Calculations on InGa2AsP2 (I-4m2) with PET-MAD-S 1.6 (machine-learned potential) yield an E_f of -0.43 eV/atom.
With DFT (LDA), we obtain for beta-Ta2N an E_f of -1.25 eV/atom. In experiments on it, the formation enthalpy is -270.7 kJ/mol (298.15 K, combustion bomb calorimetry).